With DFT (PBEsol), we obtain for HfSiGe2 (P-4m2) a minimum optical phonon frequency ω_min at the Γ point (imaginary modes negative) of -38.54 cm^-1. Calculations on SnO2 (P4_2/nmc) with DFT (r2SCAN) yield a mean atomic volume of 11.4 Å^3/atom. When SnO2 (P42/mnm) is measured, the volume is 11.92 Å³/atom (diffraction). With WC, we obtain for InGaN2 (P3m1) (+1.5% (11-20) biaxial strain) a calculated bandgap energy of 0.00 eV. Experiment gives In0.5Ga0.5N (alloy, wurtzite, P63mc) a band gap of 1.75 eV (film, 295 K, optical absorption). Calculations on NbMo (Pm-3m) (cell parameters taken from WMo) with DFT (PBE) yield a density of states N(E) averaged over approximately E_F ± 0.2 eV of 0.552 states/eV per atom, a ⟨v_F⟩ of 8.851 10⁵ m/s, a G_Hill of 99.14 GPa, a Young's modulus (Voigt–Reuss–Hill average) of 264.6 GPa, a second-order elastic constant C11 of 453.1 GPa and a second-order elastic constant C12 of 172.7 GPa. With PBE0@PBE, we obtain for CaCdSi2O6 (C2/c) (cell parameters taken from CaZnSi2O6) a calculated minimum direct band gap of 6.905 eV. With EAM (force field), we obtain for Fe2PtNi2 (R-3m) (remark: without LO-TO splitting) a top zone-centre optical mode of 292 cm^-1. Calculations on orthorhombic ZnSiN2 (Pna2_1) with PBEsol+D3 yield a CBM effective mass of 0.32 mₑ. Calculations on a 2D sheet of BiSbTe3 (isotropic in-plane strain of -1.5%) with DFT (PBEsol) yield an electron affinity (EA) of 4.11 eV.